1. rhombohedral Mn$_3$Sn$_2$ in R$\bar{3}$m: PBEsol (remark: not the ground state) volume 15.4 Å³ per atom
2. Sr2La4Sn3O2 in I4/mmm, neutral Sr-on-La antisite, 33-atom cell, from the pure elements: r2SCAN formation energy 0.57 eV
3. Rb2MgClBr3 in Immm, (100) surface, 12.5 Å film: MS-B86bl electron affinity 1.47 eV
4. Ti3VAl2C2 in P-3m1, B substituting for C (site 2 of 3), 25% B: BEEF-vdW density of states within about 0.4 eV of the Fermi level 0.479 states/eV per atom
5. tetragonal MgSc$_4$Zr(110) surface in P4/mmm, 11.3 Å film: HSE06 computed band gap 0.00 eV
6. Pt$_7$Ni$_2$, film, in (11$\bar{2}$0) orientation,, about 7 Å thick ({211} on the underlying cubic axes), with Au for the outermost Pt: LDA computed band gap 0.00 eV
7. MgMnGe in P4/nmm: r2SCAN density of states within about 0.2 eV of the Fermi level 0.510 states/eV per atom, spin polarisation near the Fermi level -12.85 %, largest spin moment on one atom 2.777 μB [observed: ordered moment 2.9 μB (powder, for Mn, 2 K, neutron diffraction)]
8. monoclinic Sc$_3$NO$_3$ in P2$_1$/m: HSE06 formation energy -3.19 eV per atom
9. cubic Lu$_2$FeS$_4$ in Fd$\bar{3}$m, bromine incorporated on the sulfur sublattice, 1 in 16: HSE06 substitution energy 0.99 eV
10. MgPd2 in Pnma, (001) surface, 4.1 Å film: HSE06 (remark: doubtful) work function 4.02 eV
11. Ca2Ta2O7 in C2/m, Mo substituting for Ta, 1 in 6: r2SCAN computed widest gap near the Fermi level 2.789 eV, computed gap between filled and empty levels 1.030 eV
12. trigonal InGeTe$_3$ in P$\bar{3}$1m: LDA formation energy -0.15 eV per atom
13. alpha-Zr$_2$N$_2$S(11$\bar{2}$0) surface, 3.6 Å film: LDA computed band gap 0.73 eV [observed: Zr2N2S (P63/mmc): optical gap 2.9 eV (film, nanostructure, 99 nm, ellipsometry)]
14. tetragonal Ba$_2$CaMg$_3$ in P4/mmm, zirconium incorporated on the calcium sublattice, 25% Zr: r2SCAN density of states within about 0.4 eV of the Fermi level 0.925 states/eV per atom
15. Y5Si3 in P63/mcm, Cr substituting for Y (15-fold site), 1 in 20: HSE06 (remark: doubtful: it includes the strain energy of another functional's geometry) substitution energy 1.94 eV
16. orthorhombic LaPtPd$_4$ in Cmmm: MACE-MPA-0 (machine-learned potential) volume 19.1 Å³ per atom
17. tetragonal NbPt$_{12}$Al$_3$ in P4/mmm: HSE06 density of states within about 0.4 eV of the Fermi level 0.360 states/eV per atom
18. Hf$_2$SnS$_6$, neutral sulfur-site vacancy in a sheet, 36-atom cell, from the pure elements: PBEsol formation energy 1.43 eV
19. rhombohedral La$_2$PtAl$_6$Si$_4$ in R$\bar{3}$m: PET-OMat-S (machine-learned potential) shear modulus (Hill average) 35.40 GPa, Young's modulus (Hill average) 92.82 GPa, elastic constant C11 135.5 GPa, elastic constant C12 61.90 GPa, elastic constant C13 51.90 GPa, elastic constant C33 134.2 GPa
20. orthorhombic ordered Sn$_{0.5}$Ge$_{0.5}$O$_2$ in Pmmm: TPSS computed smallest direct gap 1.135 eV
21. Hg2Zn2STe3 in Cm, (010) surface, 6.5 Å film: HSE06 computed band gap 2.17 eV
22. orthorhombic ordered Si$_{0.5}$Ge$_{0.5}$C in Pmn2$_1$: LDA volume 11.5 Å³ per atom
23. rhombohedral ordered SnS$_{0.5}$Se$_{1.5}$ in R$\bar{3}$m, 2D slab, 1 layer: r2SCAN+D3(BJ) ionization potential 6.43 eV
24. orthorhombic VHf$_3$NbC$_5$(010) surface in Imm2, 4.5 Å film: PBEsol+DMFT computed band gap 0.00 eV